crystal, space group, case, method, remark, result, experiment
Ti3Re2AuHg, Cmmm, -, r²SCAN, -, magnetic moment 0.00 μB/atom, -
N4Si4Zn, "P2_1/c, no. 14", -, r²SCAN, -, magnetic moment 0.00 μB/atom, -
BaLa2O4, Pnma, -, r2SCAN+rVV10, -, density 6.45 g/cm³; energy above competing phases -12 meV/atom; cohesive energy 6.65 eV/atom, -
In6Ni2RuTe, "Fmm2, no. 42", -, r²SCAN, -, calculated band gap 0.00 eV, -
Co2ScSi2(100) slab, "I4/mmm, no. 139", -, r²SCAN, -, adsorption energy of whole CH4 in r2SCAN -0.18 eV, -
B4Er3Rh, "Pmmm, no. 47", -, GGA-PBEsol, -, volume 13.3 Å³/atom, -
As5Ni2Rh2, "P-6m2, no. 187", -, r²SCAN, -, bulk modulus 139 GPa, -
thallium(III) arsenate, "I4_1/amd, no. 141", -, r2SCAN+rVV10, -, formation energy -1.13 eV/atom, -
As2S3, P21/c, (010) surface, "HSE06, as a correction to r2SCAN+rVV10", -, ionisation energy by HSE06 at the most stable face 6.13 eV; electron affinity by HSE06 3.62 eV, -
α-tellurium dioxide(101) slab, "P4_12_12, no. 92", -, r²SCAN, -, surface energy 0.36 J/m2, -
Al6Ni9Si10, "Imm2, no. 44", -, r²SCAN, -, bulk modulus 165 GPa, -
La2Mo2O7, Pnnm, -, r2SCAN+U, -, density 6.56 g/cm³; energy above competing phases 67 meV/atom, -
Ba2H2O2Pb4S5, "R-3m, no. 166", -, HSE, -, band gap of a free layer in HSE06 1.38 eV, -
NdOCl, P4/nmm, -, r2SCAN0, 4f levels left out, calculated band gap 7.16 eV, NdOCl (P4/nmm): band gap = 4.57 eV (nanostructure)
α-cesium molybdate, -, -, r2SCAN+U+rVV10, -, bulk modulus 26 GPa, -
ZnSb2O4, Pbcn, -, HSE, -, calculated band gap 3.39 eV, -